Calculated properties

triclinic Fe4Sb5O13 (space group P-1, triclinic) (fixed Fe4As5O13 cell) was studied in r²SCAN, where its total magnetic moment per atom equals 0.86 μ_B/atom.
Within PBEsol, Ti2Nb2CrN5 (space group R3m) is found to have a total magnetic moment per atom of 0.21 μ_B/atom.
tetragonal plutonium antimonide (space group P4/mmm, tetragonal) was studied in TM, where its total magnetic moment per atom equals 2.91 μ_B/atom. Measurements on PuSb (Fm-3m) find a saturation moment per atom of 0.34 μB (single crystal, 5 K, SQUID magnetization).
orthorhombic Hf4Ru3Co (space group Pmmm, orthorhombic) (+0.5% biaxial strain parallel to (001)) was studied in MS0, where its total magnetic moment per atom equals 0.16 μ_B/atom.
MnRu4Si3 (space group I4/mmm) was studied in PBEsol, where its total magnetic moment per atom equals 0.00 μ_B/atom.
cubic MnIn12 (space group Im-3, cubic) was studied in LDA (VWN), where its total magnetic moment per atom equals 0.27 μ_B/atom.
Within HSE06, hexagonal Co4RhNi (space group P-6m2, hexagonal) is found to have a total magnetic moment per atom of 1.61 μ_B/atom.
Mg2GdLi (space group I4/mmm) (on the lattice of Mg2GdAg) was studied in HSE06, where its total magnetic moment per atom equals 0.00 μ_B/atom.
CoPd3 (space group I4/mmm) was studied in r²SCAN, where its total magnetic moment per atom equals 0.74 μ_B/atom. Experimentally, CoPd3 (phase not stated) has a saturation moment per atom of 0.84 μB.
Fe4PtNi (space group Cmmm) (+1.6% biaxial strain in the (001) plane, other dimensions held) was studied in MVS, where its total magnetic moment per atom equals 2.11 μ_B/atom.
Within HSE06, trigonal Co3Pd2Fe3 (space group P3m1, trigonal) is found to have a total magnetic moment per atom of 1.94 μ_B/atom.
GdNbO4 (space group I41/a) (+2.4% biaxial strain in the (001) plane, other dimensions held) was studied in HSE06, where its total magnetic moment per atom equals 1.17 μ_B/atom.